DFT results

tetragonal perovskite strontium stannate by PET-MAD-S 1.6+D3(BJ) (machine-learned potential) → volume 13.1 Å³/atom [measured: SrSnO3 (Pnma): volume 13.07 Å³/atom (diffraction)]
Na2SrSnO4 (sodium strontium tin oxide) (P-6m2), uniaxial strain ε = +1.6% along [0001] by PBE → energy relative to the unstrained cell 1.320 meV/atom, uniaxial stress, positive in tension 1.709 GPa
Zn6S5Se (P3m1) by PBE → calculated band gap 1.49 eV
Mn6OF11 (Amm2) by r2SCAN → largest spin moment on one atom 4.630 μB
WSTe (P-3m1), -0.75% biaxial strain in the (0001) plane by LDA → volume 20.1 Å³/atom
TaP (tantalum phosphide) (P-6m2) by PET-OMat-S (machine-learned potential) (remark: without LO-TO splitting) → highest zone-center phonon 364 cm-1 [measured: TaP (non-centrosymmetric body-centred tetragonal (NbAs type), I41md): highest zone-centre phonon 410.9 cm⁻¹ (single crystal, 300 K, polarized micro-Raman)]
stage-1 rubidium graphite, uniaxial ε_[010] = +2.4%, ε_⊥ = 0 by PBE → uniaxial stress, positive in tension 13.06 GPa
InScSeTe2 (R3m) by LDA → formation energy -0.84 eV/atom
BaAl2HfO6 (barium aluminum hafnium oxide) (R32) by MACE-MPA-0+D3(BJ) (machine-learned potential) (remark: without LO-TO splitting) → highest zone-center phonon 757 cm-1
LaLuF6 (lanthanum lutetium fluoride) (P2/m) by SevenNet-l3i5 (machine-learned potential) → shear modulus (Hill average) 31.49 GPa, Young's modulus (Hill average) 83.57 GPa, Poisson's ratio (Hill average) 0.327, longitudinal speed of sound in a polycrystal 4.683 km/s, transverse speed of sound in a polycrystal 2.373 km/s, elastic Debye temperature 315.1 K
intermetallic FePtPdNi (R3m), +2% biaxial strain parallel to (10-10), zero out-of-plane strain by PBEsol → magnetic moment 1.02 μB/atom
BaPbTi2O6 (Amm2) by PBE (remark: doubtful) → hole mass (harmonic mean over directions) 1.528 m_e
3C-silicon carbide by PBE → Poisson's ratio (Hill average) 0.163, Vickers hardness (empirical estimate) 27.89 GPa, longitudinal speed of sound in a polycrystal 12.07 km/s, transverse speed of sound in a polycrystal 7.657 km/s, elastic Debye temperature 1143 K [measured: Poisson's ratio 0.16 (β, cubic, polycrystal, chemical vapor deposited), microindentation hardness 25.5 GPa (β), longitudinal speed of sound 11.2 km/s (cubic), Debye temperature 1200 K (3C); SiC (phase not stated): transverse speed of sound 7.5 km/s (ceramic, 298 K, hot-pressed)]
Zn5S4Se (R3m), -2.25% uniaxial strain along [11-20] by PBE+D3(BJ) → calculated band gap 1.61 eV
Mn2FeO3 (manganese iron oxide) (P-3m1) by r2SCAN → magnetic moment 0.00 μB/atom
BaSrHf2Pd4Bi4 (R3m) by PET-OMat-S (machine-learned potential) → elastic constant C44 21.50 GPa